Calculated properties

We ran HSE06 on a neutral Mg monovacancy in MgCdO2 [I-42d] (cell size N_atoms = 32) and found that its mean radial displacement of the defect's first coordination shell (positive outward) is 0.397 Å and its largest displacement of a host atom is 0.404 Å.
As measured, undoped MgWO4 (wolframite, monoclinic, P2/c) has a band gap of 4.06 eV. We ran vdW-DF2 on an Au-for-Mg substitution in wolframite-type magnesium tungsten oxide (1/4 substitution) (remark: doubtful: the moment doesn't fit the electron count, so bands are partly filled on this k-mesh) and found that its calculated largest eigenvalue gap in the neighborhood of the Fermi level is 1.317 eV and its calculated E_gap (HOMO-LUMO) is 0.000 eV.
When the (11-20) surface of CdHg3Te4 [R3m] (9.2 Å film) is calculated with PBEsol, the specific surface energy is 0.19 J/m².
We ran r2SCAN on the (001) surface plane of AgAuCuSn [P21/m] (t_film = 10.4 Å) and found that its electronic DOS in a window of about ±0.2 eV centered on the Fermi energy is 0.294 states/eV per atom.
We ran GFN1-xTB (tight binding) on a Se-for-S substitution (4-fold site) in MgTi4S8 [R-3m] (3.12% Se substitution) (remark: doubtful: it relaxed to a cell whose proportions differ from the given one's by over 8%) and found that its electronic DOS in a window of about ±0.4 eV centered on the Fermi energy is 1.945 states/eV per atom.
When a neutral S monovacancy (site 5 of 7) in Cd8S7Se [P3m1] (relative to the pure elements, supercell of 48 atoms) is calculated with MACE-MPA-0 (machine-learned potential), the formation enthalpy is 2.70 eV.
When neutral C at an interstitial site in CrRh6Sn [P4/mmm] (cell size N_atoms = 32) is calculated with r2SCAN (remark: doubtful), the net spin magnetic moment per cell is 5.414 μB.
We ran HSE06 on Hg substituting for Zn in La4Pt3Zn [Pmm2] (1 in 4) and found that its electronic DOS in a window of about ±0.4 eV centered on the Fermi energy is 0.639 states/eV per atom.
We ran PBEsol on Am2AsP [P4/mmm] and found that its crystallographic density Dx is 10.48 g/cc, its mean nearest-neighbour distance is 2.862 Å, its avg. distance from P to its 6 NNs is 2.862 Å and its avg. distance from As to its 6 NNs is 2.862 Å.
We ran mBEEF on a Sb-for-Be substitution in alpha-beryllia (1/24 substitution) and found that its net spin magnetic moment per cell is 0.999 μB and its maximum spin magnetic moment on a single atom is 0.306 μB.
When Ti3TaCo8 [P-4m2] is calculated with PET-OMat-S (machine-learned potential), the single-crystal elastic constant C44 is 114.4 GPa and the Poisson's ratio (Voigt–Reuss–Hill average) is 0.272.
We ran HSE12s on the (10-10) surface plane of HfTaGaC [P-3m1] (t_film = 13.7 Å) and found that its electronic DOS in a window of about ±0.2 eV centered on the Fermi energy is 0.341 states/eV per atom.
When the (11-20) surface plane of MgCd2HgTe4 [R3m] (t_film = 11.5 Å) is calculated with PBEsol, the specific surface energy is 0.27 J/m².
We ran r2SCAN on a Te-for-Zn substitution in chalcopyrite zinc tin diarsenide [I-42d] (1/8 substitution) (remark: doubtful) and found that its net spin magnetic moment per cell is 0.370 μB and its maximum spin magnetic moment on a single atom is 0.119 μB.
When Rh4CuNiAl6 [C2/m] is calculated with PET-OMat-S (machine-learned potential), the ΔEf is -0.84 eV atom⁻¹.
When the (11-20) surface plane of Ta10Ge7 [P-31m] (t_film = 7.7 Å) is calculated with r²SCAN+rVV10+SOC, the work function is 4.27 eV.